Calculated properties

Compound  Symmetry  Case  Theory  Remark  Result  lab value
Ga₄PAsSb₂  Pm  -  r2SCAN  -  atomic volume 25.0 A^3/atom  -
MoCo3  Pm-3m  on the lattice of NbCo3  PBE  -  total magnetic moment per atom 0.16 μB per atom  -
Ta2NbN3  P-6  -2% biaxial strain in the (10-10) plane  PBE  doubtful: the average over energy may be far from the value at the Fermi level itself, and can even change the other way  density of states N(E) averaged over approximately EF ± 0.2 eV 0.107 states/eV per atom  -
NaAuC2N2  R-3  -  MACE-MPA-0 (machine-learned potential)  -  incompressibility 26 GPa  -
Re₃FeSi₄  R3  -  PBE  -  density of states N(E) averaged over approximately EF ± 0.2 eV 0.587 states/eV per atom  -
YBiTe₂  P3m1  +3.6% shear, axes [11̄00] and [0001]  PBE+D3(BJ)  doubtful  density of states N(E) averaged over approximately EF ± 0.4 eV 0.495 states/eV per atom  -
InGa3TeSe3  P3m1  +1.5% biaxial strain in the (0001) plane, other dimensions held  r2SCAN+rVV10  -  calculated energy band gap 0.62 eV  -
L12 Pt₃Zn  Pm3̄m  under uniaxial strain of +2% in the [001] direction  PBEsol  -  atomic volume 14.6 A^3/atom  unstrained Pt3Zn (Pm-3m): volume 14.75 Å³/atom (diffraction)
MoNi₂Al  Fm3̄m  -  MACE-MPA-0 (machine-learned potential)  -  atomic volume 12.9 A^3/atom  -
Ga₂AlAs₂Sb  P3m1  under uniaxial strain of +1% in the [112̄0] direction  PBEsol  without LO-TO splitting  highest phonon wavenumber at q = 0 (without LO–TO splitting) 329 cm-1  -
InGa₂Sb₃  Imm2  -  PBE  -  formation enthalpy -0.14 eV per atom  -
Ba₂CaAs₂  Cmc2₁  (001) biaxial strain, ε = +2.4%  PBE+D3  doubtful: it includes the strain energy of another functional's geometry  elastic strain energy 0.600 meV atom⁻¹  -
rutile hafnium(IV) oxide  -  under uniaxial strain of +1.2% in the [100] direction  PBEsol  -  calculated energy band gap 3.87 eV  unstrained HfO2 (amorphous): band gap 5.7 eV (electron energy loss spectroscopy)
Cd₂Zn₂Se₃Te  Cm  (001) biaxial strain, ε = -1.5%  SevenNet-0 (machine-learned potential)  -  atomic volume 27.7 A^3/atom  -
Mg₂MnVO₆  P4/mmm  -  PBE  -  atomic volume 10.4 A^3/atom  -
InBPAs  P2221  -  PET-OMat-S (machine-learned potential)  -  atomic volume 19.4 A^3/atom  -
In₂NAs  Pmn2₁  (001) biaxial strain, ε = +1.2%  PBE  doubtful  elastic strain energy 2.076 meV atom⁻¹  -
ReMoS₂Te₂  P3m1  (0001) biaxial strain, ε = -1%  r2SCAN  -  density of states N(E) averaged over approximately EF ± 0.2 eV 0.397 states/eV per atom  -
YScSi₂O₇  C2/m  C2 ordering, 67% unlike pairs  MACE-MPA-0 (machine-learned potential)  -  formation enthalpy -3.36 eV per atom  -
boron nitride (BN)  -  nanosheet, biaxial in-plane strain ε = +1.6%  GFN1-xTB (tight binding)  without LO-TO splitting  highest phonon wavenumber at q = 0 (without LO–TO splitting) 1161 cm-1  -
In₂GaAlSe₆  P6̄m2  -  PBEsol  -  atomic volume 24.3 A^3/atom  -
ZrTi₄Nb₃N₈  R3m  -  r2SCAN  -  calculated energy band gap 0.00 eV  -
GeSi₃  P4̄m2  +3.6% biaxial (100) strain at constant perpendicular cell length  HSE06  -  calculated energy band gap 0.85 eV  -
Mn₂PtPd₅  P4/mmm  -  PET-OMat-S (machine-learned potential)  without LO-TO splitting  highest phonon wavenumber at q = 0 (without LO–TO splitting) 208 cm-1  -